WC-type NbN [P-6m2], (11-20) surface, 10.3 Å film | DFT (PBE) | vacuum work function: 3.62 eV; vs experimental value: NbN (phase not stated): work function = 3.92 eV
orthorhombic KNaSe [Pnma], (100) surface plane, slab thickness = 8.1 Å | DFT (PBE) | electron affinity χ: 1.80 eV
ScCu2N2I [P-6m2], neutral Cu vacancy, 24-atom cell | DFT (r2SCAN) | mean density of states in a window of roughly ±0.4 eV centred on E$_F$: 0.706 states/eV per atom
MoS$_2$, 2D sheet, at an in-plane biaxial strain of -2.4% | hybrid DFT (HSE06) | calculated largest gap near E$_F$: 2.493 eV | calculated energy of the lowest unoccupied state relative to the highest occupied state: 2.493 eV
YTiSi [P4/nmm], neutral Ti vacancy, 24-atom cell | DFT (PBE) | average outward displacement of the defect's nearest neighbors: -0.020 Å | greatest distance moved by any host atom: 0.129 Å
GaAlO$_3$, Zn-for-Ga substitution (Zn$_\text{Ga}$) in a sheet, 1 out of 7 | DFT (PBEsol) (remark: doubtful) | vacuum work function: 8.36 eV
L12 AgAu$_3$, Li-for-Ag substitution (Li$_\text{Ag}$), 1 out of 8 | DFT (PBEsol) | substitutional energy: -1.22 eV
monoclinic K$_2$Ag$_2$SiGeO$_6$ [C2] | hybrid DFT (HSE06) | calculated largest gap near E$_F$: 2.691 eV | calculated energy of the lowest unoccupied state relative to the highest occupied state: 2.691 eV
hexagonal La$_2$O$_3$ [P$\bar{3}$m1], (001) surface plane, slab thickness = 6.0 Å | vdW-DF-cx (remark: doubtful: it includes the strain energy of another functional's geometry) | surface energy: 1.01 J m-2
cubic Fe [Fm$\bar{3}$m], (001) surface plane, slab thickness = 3.4 Å | DFT (PBEsol) (remark: doubtful) | surface energy: 3.72 J m-2; vs experimental value: Fe (Im-3m): mean surface energy = 2.1 J/m² (generally measured just below the melting point)
fcc Al | DFT (PBE) | mean density of states in a window of roughly ±0.4 eV centred on E$_F$: 0.395 states/eV per atom
trigonal In$_3$GaTe$_2$Se$_2$ [P3m1] | HSE06@PBE | calculated largest gap near E$_F$: 0.777 eV | calculated energy of the lowest unoccupied state relative to the highest occupied state: 0.777 eV
trigonal W$_2$Cr$_2$PN$_3$ [P3m1] | DFT (PBE) | atomic volume: 10.2 Å3/atom
CdSnO3 [C2/m], (100) surface, 17.4 Å film | DFT (r2SCAN) | ionization potential (IP): 7.12 eV
Ge2SSe [Pmc21], sheet, 1 layer | rev-vdW-DF2 | calculated minimum direct band gap: 1.384 eV; vs experimental value: bulk Ge2SSe (alloy, Pnma): smallest direct gap = 1.38 eV (polarised absorption and photoreflectance)
bcc Cr, (001) surface plane, slab thickness = 9.9 Å | DFT (LDA) (remark: doubtful) | mean density of states in a window of roughly ±0.2 eV centred on E$_F$: 1.216 states/eV per atom
CsCl-type YCu, neutral Cu-on-Y antisite defect (Cu$_\text{Y}$), yttrium-rich, 32 atoms/cell | DFT (r2SCAN) | energy of formation: 2.15 eV
orthorhombic HfMoP$_2$ [Imm2], (010) surface plane, slab thickness = 6.8 Å | PET-MAD-S 1.6 (machine-learned potential) | surface energy: 2.30 J m-2
GeSiN2O [P21] | HSE06@PBE | calculated VBM–CBM gap: 5.13 eV
tetragonal Ba$_2$CuO$_2$Te [P4/mmm], neutral O-site vacancy (V$_\text{O}$), 24-atom supercell | PBE+D3(BJ) (remark: doubtful) | mean density of states in a window of roughly ±0.4 eV centred on E$_F$: 0.276 states/eV per atom
Al3GaO6 [Cm] | MACE-MPA-0 (machine-learned potential) | atomic volume: 10.0 Å3/atom
cubic CoFe [Pm$\bar{3}$m], neutral Fe-site vacancy (V$_\text{Fe}$), 32-atom supercell | DFT (PBEsol) | total magnetization of the cell: 67.72 Bohr magnetons | maximum site-projected spin moment: 2.720 Bohr magnetons
Pt12Pd2Au [C2/m] | SevenNet-l3i5 (machine-learned potential) | bulk modulus K: 231 GPa
tetragonal KAuF$_4$ [I4/mcm], Se-for-F substitution (Se$_\text{F}$), 1 out of 16 | rSCAN (remark: doubtful: it includes the strain energy of another functional's geometry) | substitutional energy: 3.61 eV
cubic ordered In$_{0.5}$Ga$_{0.5}$ [Pm$\bar{3}$m], (110) surface plane, slab thickness = 10.0 Å | DFT (PBEsol) | average nearest-neighbor distance: 2.990 Å | film thickness measured between the outermost atomic centers: 7.355 Å | minimum nearest-neighbour distance: 2.976 Å
rhombohedral KYS$_2$ [R$\bar{3}$m], (11$\bar{2}$0) surface plane, slab thickness = 10.1 Å | hybrid DFT (HSE06) | calculated minimum direct band gap: 3.039 eV
PdCo3Si8 [Cmmm] | DFT (PBE) | mean density of states in a window of roughly ±0.4 eV centred on E$_F$: 0.262 states/eV per atom
hcp Li, substitutional W (W$_\text{Li}$), 1 out of 48 | DFT (PBEsol) | unit cell dimension a: 3.037 Å | c-axis lattice parameter: 4.928 Å | mean dopant-site bond length (CN = 12): 2.859 Å | relative change in volume per atom: -3.525 %
Sc2O2S [P63/mmc], neutral Sc vacancy, 30-atom cell | DFT (PBEsol) | maximum site-projected spin moment: 0.148 Bohr magnetons
α-MgH2 [P42/mnm], (100) surface, 15.6 Å film | r2SCAN+D3(BJ)-ATM | ionization potential (IP): 6.38 eV
trigonal SnPt$_3$S$_2$Se$_6$ [P3m1], Cl-for-Se substitution (Cl$_\text{Se}$) (site 6 of 6), 16.7% Cl-doped | r2SCAN+D3(BJ) | unit cell dimension a: 3.701 Å | c-axis lattice parameter: 21.94 Å | mean dopant-site bond length (CN = 3): 2.605 Å | relative change in volume per atom: 0.331 %
RhPt2 [P-3m1], Au substituting for Rh, under +1.5% of biaxial strain in the (0001) plane ({111} on the underlying cubic axes), 1 in 9 | WC (remark: doubtful: the average over energy may be far from the value at the Fermi level itself, and can even change the other way) | mean density of states in a window of roughly ±0.4 eV centred on E$_F$: 1.656 states/eV per atom